DFT results

rVV10 predicts that Pb2Ge2Se3Te3 (Cm) (+3% (001) biaxial strain) has a lattice parameter along the a axis of 20.21 Å, a lattice parameter b of 4.334 Å, a unit cell dimension c of 7.132 Å, a D_calc of 6.534 g cm⁻³, a mean nearest-neighbor separation of 2.834 Å and a distance from tellurium to the closest atom in its first coordination shell of 2.776 Å.

GGA-PBE predicts that GaScN2 (Cm) (remark: doubtful) has a directional harmonic mean hole mass ⟨1/mh*⟩⁻¹ of 1.577 m₀.

r²SCAN gives LiBiVO4 (Imma) a net magnetization of 0.00 μ_B/atom.

GGA-PBEsol predicts that B2 VRu (Pm-3m) has a cell volume per atom of 13.1 A^3/atom. As measured, it has a volume of 13.37 Å³/atom (diffraction).

MACE-MPA-0 (machine-learned potential) predicts that SnSi3C4 (P-43m) (+0.5% (111) biaxial strain) has a strain energy of 0.765 meV per atom and an average in-plane stress (σxx + σyy)/2 (tensile > 0) of 2.080 GPa.

GGA-PBEsol predicts that WSiC2 (P3m1) (P3m1-type order, 25% pairs of dissimilar atoms) has a cell volume per atom of 11.5 A^3/atom.

LDA gives Ru7Co (Amm2) a density of electronic states g(E) within roughly 0.2 eV on either side of the Fermi level of 0.943 states/eV per atom.

PBE+D3(BJ) predicts that I-AuBr (I41/amd) (+1% (110) biaxial strain) has an ε∞ (isotropic average) of 5.624.

GGA-PBEsol predicts that zinc-blende SnGe (at 1.5 gigapascals) (remark: without LO-TO splitting) has a maximum zone-center phonon frequency (no LO-TO splitting) of 236 cm^-1.

GGA-PBE predicts that HfZr3Ti2N6 (P-3m1) (uniaxial strain ∥ [11-20]: +2%) has a density of electronic states g(E) within roughly 0.4 eV on either side of the Fermi level of 0.343 states/eV per atom.

r²SCAN predicts that In2Ga3P2As3 (Imm2) has a calculated direct band gap of 0.779 eV.

GGA-PBE gives cubic SrRuO3 (Pm-3m) a total DOS at the Fermi energy of 0.392 states/eV per atom, a spin polarization ratio near the Fermi energy of -9.02 % and a largest single-site spin moment (m_max) of 1.430 Bohr magnetons. When SrRuO3 (Pnma) is measured, the ordered moment is 1.4 μB (for Ru, neutron powder diffraction).

MACE-MPA-0 (machine-learned potential) gives PdIrSi2 (P21/m) an arithmetic mean of the Voigt and Reuss shear moduli of 77.79 GPa and an E_Hill of 201.7 GPa.

PET-OMat-S (machine-learned potential) predicts that CdPbTe2 (P3m1) (remark: without LO-TO splitting) has a maximum zone-center phonon frequency (no LO-TO splitting) of 138 cm^-1.

GGA-PBE predicts that MnFe2Co8Ni (Cmm2) (-2.4% (001) biaxial strain) (remark: doubtful) has a strain energy of 9.633 meV per atom.

PBE+D3(BJ) predicts that ScNbN2I2 (P-6m2) (uniaxial strain ∥ [0001]: -0.5%) has a density of electronic states g(E) within roughly 0.2 eV on either side of the Fermi level of 0.602 states/eV per atom, a strain energy of 0.103 meV per atom and an axial stress under uniaxial loading (tensile positive) of -0.283 GPa.

HSE06@PBE predicts that Mg2STe (P4/mmm) (at 8 gigapascals) has a calculated direct band gap of 2.189 eV.

GGA-PBEsol gives ZnSiO3 (Ibam) a cell volume per atom of 14.2 A^3/atom. When ZnSiO3 (C2/c) is measured, the volume is 11.05 Å³/atom (diffraction).

rev-vdW-DF2 gives ScAlO3 (R3m) an effective mass of electrons of 1.60 m₀.

PET-OMat-S (machine-learned potential) gives ThAu2Al2 (P4/nmm) (-0.75% biaxial strain in the (110) plane) a lowest optical phonon frequency at Γ (imaginary shown as negative) of 54.54 cm^-1.

GGA-PBEsol gives LiSrLaHf3O9 (P3m1) a directional harmonic mean hole mass ⟨1/mh*⟩⁻¹ of 1.562 m₀.

HSE06@PBE predicts that a 2D sheet of LaTe2I2 has an IP of 6.08 eV.

GGA-PBE predicts that Y3ReO8 (Cmcm) has an effective mass of electrons of 1.87 m₀.

GGA-PBEsol predicts that W5Nb (Cmmm) has a cell volume per atom of 16.0 A^3/atom.

LDA predicts that SrCa2F6 (I4/mmm) has an effective mass of electrons of 0.57 m₀.

r²SCAN predicts that Y2ScAlO6 (P-6m2) (under biaxial strain of +1% in the (0001) plane, other dimensions fixed) has a strain energy of 3.038 meV per atom and an average in-plane stress (σxx + σyy)/2 (tensile > 0) of 3.747 GPa.

LDA gives In2GaN3 (P3m1) (+3% shear strain between [1-100] and [0001]) a strain energy of 2.170 meV per atom and a shear stress of 1.672 GPa.

GGA-PBEsol predicts that Co2Pd2Mn (R3m) (+1.2% (0001) biaxial strain) has a lattice parameter along the a axis of 2.700 Å, a unit cell dimension c of 30.90 Å, a D_calc of 9.847 g cm⁻³, a mean nearest-neighbor separation of 2.504 Å, a distance from cobalt to the closest atom in its first coordination shell of 2.402 Å and a largest Co–ligand distance in the first coordination shell of 2.700 Å.

LAK gives MgNiFe4O8 (R3m) (under biaxial strain of -2.4% in the (0001) plane, other dimensions fixed) (remark: not the ground state) a largest single-site spin moment (m_max) of 4.174 Bohr magnetons.

GGA-PBEsol gives W3PtSi5 (Imm2) (remark: doubtful: it includes the strain energy of another functional's geometry) a formation enthalpy of -0.23 eV/atom.

PET-OMat-S (machine-learned potential) gives Ru4Pd (P-3m1) an elastic stiffness constant C44 of 93.31 GPa, a Voigt-Reuss-Hill Poisson ratio ν_VRH of 0.288, a longitudinal wave speed cL in a polycrystal of 5.973 km/s, an aggregate shear-wave velocity VS of 3.261 km/s and a Debye temperature derived from elastic moduli of 448.6 K.

GGA-PBE predicts that Li2AuSn (F-43m) has a lowest optical phonon frequency at Γ (imaginary shown as negative) of 109.7 cm^-1.